Computed values

Crystal  Symmetry  System  Method  Remark  Result  experiment
Si2GeSn  P-6m2  under biaxial strain of +1.2% in the (0001) plane  DFT (PBEsol)  -  cell length a 4.102 angstrom; unit-cell edge length c 13.38 angstrom; mass density 4.215 g/cm3; mean NN distance 2.466 angstrom; distance from silicon to the closest atom in its first coordination shell 2.383 angstrom; maximum distance from Si to its first-shell neighbors 2.592 angstrom  -
TmAgGe  P-62m  under biaxial strain of -4.5% in the (0001) plane  DFT (LDA)  -  density of states within about 0.2 eV of the Fermi energy 3.825 states/eV per atom; degree of spin polarisation around EF -88.32 %; maximum local spin moment 1.358 μ_B; E_strained − E_unstrained 37.04 meV atom⁻¹; average in-plane stress (σxx + σyy)/2 (tensile > 0) -7.430 GPa  unstrained TmAgGe (hexagonal distorted kagome, P-62m): ordered moment = 6.3 μB (single crystal, for Tm, 2 K, single-crystal neutron diffraction refinement)
In2PAs  R3m  ε = +3% along [11-20], all other strain components zero  GFN1-xTB (tight binding)  -  E_strained − E_unstrained 6.621 meV atom⁻¹; uniaxial stress σ (positive in tension) 2.551 GPa  -
NaLiTiCoO4  Cm  -  DFT (PBE)  -  cell length a 10.39 angstrom; cell length b 2.969 angstrom; unit-cell edge length c 5.307 angstrom; mass density 4.102 g/cm3; mean NN distance 2.044 angstrom; β (conventional cell) 96.99 deg  -
MoCrSi2  P21  -0.8% biaxial strain in the (001) plane  revPBE  doubtful  magnetization M 0.17 μB/atom  -
Mg3P2  P-3m1  -  DFT (PBEsol)  -  formation energy -0.65 eV/atom  Mg3P2 (Ia-3): formation enthalpy = -464 kJ/mol (298 K)
In5ScN6  P31m  in the In5AlN6 lattice  PBE0  -  calculated electronic band gap 2.52 eV  -
Hf2N  P42/mnm  at 16 GPa  DFT (r2SCAN)  -  ΔV/V0 -6.453 %  -
HfZrV2Si4  Pmm2  -  DFT (r2SCAN)  -  average volume per atom 15.6 Å³/atom  -
SrCu2Ga  R-3m  -  DFT (r2SCAN)  -  density of states within about 0.2 eV of the Fermi energy 0.438 states/eV per atom; Fermi-surface average of vF 6.686 10⁵ m/s  -
Sn2NBr  -  sheet  HSE06@PBE  -  calculated electronic band gap 1.08 eV  -
rock-salt indium nitride  -  under biaxial strain of -0.75% in the (001) plane  DFT (PBEsol)  -  frequency of the lowest Γ-point optical mode (negative values denote imaginary frequencies) 246.6 cm^-1  -